3R-tungsten(IV) sulfide (#160), free-standing 2D crystal, 2 layers thick by DFT (LDA) (remark: doubtful) -> ionization potential (IP) 5.44 eV; vs measured: WS2 (R3m): ionisation energy = 5.74 eV (film, 1 layer)
(0001) α-dirhodium trioxide surface, film thickness 7.0 Å by DFT (LDA) -> ionization potential (IP) 5.03 eV